Formula  Symmetry  Case  Functional  Result  experiment
AlN  -  (10-10) film, about 8 Å thick, with B for the outermost Al  DFT-PBE  electron affinity 3.13 eV  -
Al2NP(11-20)  P3m1, trigonal  8.6-Å-thick slab  DFT-PBEsol  mean distance to the nearest neighbour 1.979 Å; distance between the film's outermost nuclei 8.028 Å; shortest distance between two atoms 1.807 Å  -
AgI  Fm-3m  Ca substituting for Ag, 1 in 16  PET-OMat-S (machine-learned potential)  substitution energy -3.02 eV  -
HfSnS2Se2  P2/m  under +0.5% of biaxial strain in the (100) plane  r2SCAN+rVV10  density of states within about 0.4 eV of the Fermi level 0.110 states/eV per atom  -
chalcopyrite AgAlSe2  I-42d  -  DFT (LDA)  computed band gap 1.05 eV  band gap 2.55 eV
HfO4W  Pmn2_1, orthorhombic  -  DFT-PBE  volume 12.2 Å³ per atom  -
boron monoarsenide  P-6m2, hexagonal  nanosheet, 1 monolayer  rev-vdW-DF2  ionization potential 5.09 eV  -
ilmenite-type magnesium metagermanate(0001)  -  4.6-Å-thick slab  HSE06@PBE  computed smallest direct gap 4.905 eV  bulk MgGeO3 (Pbca): optical gap 5.68 eV (polycrystal, 295 K, diffuse reflectance)